With SevenNet-0 (machine-learned potential), we obtain for Co3IrSiGe [Pm] a bulk modulus of 167 GPa.

Calculations on tetragonal GeO<sub>5</sub>W [I4mm, tetragonal] (at a pressure of 2 GPa) with MACE-MPA-0 (machine-learned potential) yield a volume of 16 Å³/atom.

With DFT (LDA), we obtain for trigonal Co<sub>2</sub>NiRu<sub>3</sub> [P-3m1, trigonal] (remark: doubtful) a volume of 12 Å³/atom.

With DFT-PBEsol, we obtain for cubic CdO<sub>4</sub>Sc<sub>2</sub> [Fd-3m, cubic] (lattice parameters set to CdIn<sub>2</sub>O<sub>4</sub> values) a computed band gap of 2.5 eV.

Experiment gives CdTe (F-43m) an electron mass of 0.096 m_e (cubic). Calculations on CdTe with DFT (LDA) yield a mean electron effective mass of 0.04 m_e.

With MACE-MPA-0 (machine-learned potential), we obtain for tetragonal Al<sub>2</sub>NbRu<sub>3</sub> [P4/mmm, tetragonal] a volume of 15 Å³/atom.

Calculations on tetragonal HfN<sub>5</sub>Nb<sub>2</sub>Ta<sub>2</sub> [I4/mmm, tetragonal] with DFT-PBE yield a density of states within about 0.2 eV of the Fermi level of 0.360 states/eV per atom.

With optB88-vdW, we obtain for ZrSSe [P3m1] a volume of 24 Å³/atom.

Calculations on rhombohedral F<sub>6</sub>LiP [R-3, rhombohedral] with DFT-PBEsol (remark: without LO-TO splitting) yield a highest zone-center phonon frequency of 799 cm-1.

With MACE-MPA-0 (machine-learned potential), we obtain for monoclinic TiW [P2<sub>1</sub>/m, monoclinic] a volume of 16 Å³/atom.

Calculations on trigonal AlIn<sub>2</sub>N<sub>6</sub>Sc<sub>3</sub> [P3m1, trigonal] (+1.5% (0001) biaxial strain, out-of-plane dimension fixed) with DFT-PBEsol yield a mean distance to the nearest neighbour of 2.240 Å, a shortest distance from N to its first shell of neighbours of 2.150 Å and a longest distance from N to its first shell of neighbours of 2.343 Å.

With AM05, we obtain for monoclinic ordered CdS<sub>0.6</sub>Se<sub>0.4</sub> [Cm, monoclinic] (remark: doubtful: it includes the strain energy of another functional's geometry) a formation energy of -0.6 eV/atom.

Experiment gives unstrained HfS2 (1T, P-3m1) a highest zone-centre phonon of 337.4 cm⁻¹ (single crystal, 300 K, Raman scattering). With PBE+D3(BJ), we obtain for trigonal HfS<sub>2</sub> [P-3m1, trigonal] (lattice parameters set to PtS<sub>2</sub> values) (remark: without LO-TO splitting) a highest zone-center phonon frequency of 417 cm-1.

Calculations on tetragonal CdO<sub>2</sub>Sn [P4mm, tetragonal] (lattice parameters set to SnZnO<sub>2</sub> values) with PBE+D3(BJ) yield a computed band gap of 0.4 eV.

With GW (G0W0 from PBE), we obtain for hexagonal ordered AlSe<sub>0.5</sub>S<sub>0.5</sub> [P-6m2, hexagonal] a computed band gap of 2.2 eV.

Calculations on monoclinic N<sub>8</sub>Si<sub>5</sub>Zr [Pm, monoclinic] (under biaxial strain of -0.8% in the (100) plane) with DFT-PBE yield a longest distance from N to its first shell of neighbours of 1.832 Å and a strain normal to the (100) plane of 0.668 %.

With DFT-PBEsol, we obtain for TaNb3P4 [C2] (-1.5% biaxial strain in the (001) plane) a longest distance from Nb to its first shell of neighbours of 2.532 Å and a strain normal to the (001) plane of 0.654 %.

With RPBE, we obtain for rhombohedral Ba<sub>3</sub>IrMn<sub>2</sub>O<sub>9</sub> [R3m, rhombohedral] (-4.5% (0001) biaxial strain, out-of-plane dimension fixed) (remark: doubtful) a density of states within about 0.4 eV of the Fermi level of 0.300 states/eV per atom and a spin polarisation near the Fermi level of -34.17 %.

Calculations on orthorhombic Al<sub>4</sub>CuW [Cmme, orthorhombic] with EAM (force field) (remark: doubtful: it relaxed to a cell whose proportions differ from the given one's by over 8%; without LO-TO splitting) yield a highest zone-center phonon frequency of 280 cm-1.

Measurements on AlC2Ta3 (P63/mmc) find a volume of 13.18 Å³/atom (293 K, diffraction). Calculations on AlC<sub>2</sub>Ta<sub>3</sub> MAX phase with DFT-PBE yield a volume of 13 Å³/atom.

Calculations on rhombohedral O<sub>6</sub>SnV<sub>2</sub> [R3m, rhombohedral] with PBE+U yield a largest spin moment on one atom of 0.000 μB.

With rev-vdW-DF2, we obtain for monoclinic O<sub>6</sub>PbSnSr<sub>2</sub> [C2/m, monoclinic] (+4.5% (001) biaxial strain, out-of-plane dimension fixed) a computed smallest direct gap of 0.667 eV.

Calculations on trigonal OSZr [P3m1, trigonal] with rev-vdW-DF2 yield a formation energy of -2.5 eV/atom.

Calculations on trigonal Al<sub>2</sub>Ni [P-3m1, trigonal] with DFT-PBE (remark: doubtful: differences from other cells or methods may come from unequal k-meshes, smearings or other settings) yield a lowest optical phonon at the zone centre (negative if imaginary) of 166.8 cm⁻¹.